Computed values

| Compound | Symmetry | System | Functional | Remark | Result | experimental value |
|---|---|---|---|---|---|---|
| hexagonal La₂O₃ | - | biaxially strained by -0.5% in the (0001) plane | DFT (PBE) | without LO-TO splitting | highest zone-center phonon frequency 427 cm-1 | unstrained La2O3 (P-3m1): highest zone-centre phonon 408 cm⁻¹ (single crystal, Raman spectroscopy) |
| ordered Mg₀.₅Cd₀.₅ | P3m1 | biaxially strained by +1.5% in the (0001) plane | DFT (PBE) | doubtful: the k-mesh, or the interpolation on it, may be too coarse | density of states within about 0.2 eV of the Fermi level 0.417 states/eV per atom | - |
| Ag₃Sn | P6̄m2 | under 7.5 GPa | WC | - | density of states within about 0.2 eV of the Fermi level 0.259 states/eV per atom; mean Fermi velocity 12.41 10⁵ m/s | - |
| NaInO₂ | P4mm | - | DFT (PBE) | - | density 4.707 g/cm³; mean distance to the nearest neighbour 2.198 Å; lattice constant a 4.163 Å; lattice constant c 3.456 Å | - |
| Li4ZrS3O | Cmc21 | - | DFT (PBE) | doubtful | mean electron effective mass 1.79 m_e | - |
| ordered WSe₀.₂₅S₁.₇₅ | Cm | ε_biax = -2.4% in the (100) plane, all other strains zero | DFT (PBE) | - | theoretical smallest direct gap 1.310 eV | - |
| Li₂IrCd | F4̄3m | fixed Li₂IrGa cell | PET-OMAD-S (machine-learned potential) | without LO-TO splitting | highest zone-center phonon frequency 447 cm-1 | - |
| Ti₄Co₇Ge₆ | Im3̄m | -1% strain applied along the [111] axis | DFT (PBEsol) | - | volume 12.6 Å³/atom | - |
| SrGd2Se4 | I-42d | - | PBE+U | - | largest spin moment on one atom 6.880 μB | - |
| TaTiCSi | R3m | - | DFT (LDA) | - | formation energy -0.67 eV/atom | - |
| InAlPAs | Pmm2 | - | PBE0@PBE | - | theoretical band gap 2.41 eV | - |
| ordered Hf₀.₇₅Zr₀.₂₅O₂ | Amm2 | +1% strain applied along the [001] axis | BLYP | - | volume 12.0 Å³/atom | - |
| MnAs | P63/mmc | - | WC | - | net magnetic moment 1.23 μB/atom | saturation moment per atom 1.7 μB (hexagonal NiAs-type, single crystal, 0 K, magnetization) |
| YScGa₂N₄ | Cm | under 9 GPa | DFT (PBE) | - | longest distance from N to its first shell of neighbours 2.309 Å; change in volume -5.567 % | - |
| cristobalite-type BAsO4 | I-4 | - | DFT (PBE) | without LO-TO splitting | highest zone-center phonon frequency 925 cm-1 | - |
| Cu₂ZnSnS₃Se | P1 | +2.4% strain applied along the [010] axis | DFT (PBEsol) | - | volume 20.3 Å³/atom | - |
| Mo₂Ga₅ | P4/mbm | - | WC | - | theoretical band gap 0.00 eV | - |
| Hg₄ZnSeTe₄ | I4̄ | - | DFT (PBE) | - | volume 33.9 Å³/atom | - |
| Ga₂NI | P3m1 | - | rVV10 | - | density of states within about 0.4 eV of the Fermi level 0.305 states/eV per atom | - |
| Sn₃N₄ | I4̄3d | - | rev-vdW-DF2 | - | lowest optical phonon at the zone centre (negative if imaginary) 83.68 cm⁻¹ | - |
| AgCu₂In | F4̄3m | under 2 GPa | DFT (r2SCAN) | - | volume 15.2 Å³/atom | - |
| MgCd₃Zn₄O₈ | P3m1 | +0.5% strain applied along the [0001] axis | MACE-MPA-0 (machine-learned potential) | - | volume 14.0 Å³/atom | - |
| ordered Mo₀.₅W₀.₅Se₃ | P4mm | - | DFT (r2SCAN) | doubtful | density of states within about 0.2 eV of the Fermi level 0.293 states/eV per atom | - |
| MgP₂TiS₆ | C2 | - | PBE+D3(BJ) | not the ground state | theoretical band gap 0.00 eV | - |